Calculated properties

Hg5S3Se2 in R3m, no. 160
functional: Stillinger-Weber (force field)
bulk modulus B: 61 GPa

rock-salt ZrN
functional: DFT (PBEsol)
bulk modulus B: 272 GPa
observed: bulk modulus = 248 GPa

α-cristobalite SiO2 in P41212, no. 92
functional: MACE-MPA-0 (machine-learned potential)
bulk modulus B: 17 GPa
observed: bulk modulus = 16.4 GPa (single crystal, Brillouin scattering)

InAlSe3 in P63/mmc, on the lattice of InAlS3
functional: DFT (PBE)
bulk modulus B: 122 GPa